Calculated properties

SG4 run on tetragonal CuMgSrSi₂ (I4̄m2, tetragonal) finished: mean atomic volume = 19.1 Å³/atom
DFT (PBEsol) run on cubic ZrSr₆O₈ (Fm3̄m, cubic), at 6 GPa finished: mean atomic volume = 16.2 Å³/atom
r2SCAN meta-GGA run on hexagonal YTeH (P6₃/mmc, hexagonal) finished: mean atomic volume = 19.7 Å³/atom
r2SCAN meta-GGA run on Cu2CdPbS2Te2 (Fmm2), at 2 GPa finished: mean atomic volume = 25.5 Å³/atom
PET-MAD-S 1.6 (machine-learned potential) run on tetragonal PbCs₂Cl₂At₂ (I4/mmm, tetragonal) finished: mean atomic volume = 45.7 Å³/atom
DFT (PBEsol) run on Sr2Ge (Fm-3m) finished: mean atomic volume = 36.2 Å³/atom [measured: Sr2Ge (Pnma): volume 33.67 Å³/atom (diffraction)]
DFT (PBEsol) run on MgZr2Si (P4/mmm) finished: mean atomic volume = 18.7 Å³/atom
r2SCAN meta-GGA run on chalcopyrite copper aluminium diselenide, -1% biaxial strain in the (100) plane finished: mean atomic volume = 21.4 Å³/atom [measured: unstrained CuAlSe2 (I-42d): volume 21.54 Å³/atom (diffraction)]
DFT-LDA run on rhombohedral lithium zinc nitride (R3m, rhombohedral) finished: mean atomic volume = 10.7 Å³/atom [measured: LiZnN (F-43m): volume 9.67 Å³/atom (diffraction)]
r2SCAN meta-GGA run on monoclinic Al₃Cd₃Sb₃SO₂ (Cm, monoclinic) finished: mean atomic volume = 23.9 Å³/atom
DFT (PBEsol) run on tetragonal GaAuMg₂Sr (I4mm, tetragonal) finished: mean atomic volume = 23.4 Å³/atom
DFT-LDA run on tetragonal AlIn₂P₂As (I4̄m2, tetragonal), +0.8% biaxial strain in the (001) plane finished: mean atomic volume = 24.3 Å³/atom
B3PW91 run on monoclinic SnZnLi₂Se₂Te₂ (C2, monoclinic) finished: mean atomic volume = 28.0 Å³/atom
GFN1-xTB (tight binding) run on tetragonal AlGa₂TlAs₄ (I4̄2m, tetragonal) finished: mean atomic volume = 25.8 Å³/atom
TPSS run on kotulskite (palladium monotelluride) finished: mean atomic volume = 21.7 Å³/atom [measured: volume 21.17 Å³/atom (diffraction)]
PET-OMAD-S (machine-learned potential) run on orthorhombic MoTa₈W₃ (Immm, orthorhombic) finished: mean atomic volume = 16.8 Å³/atom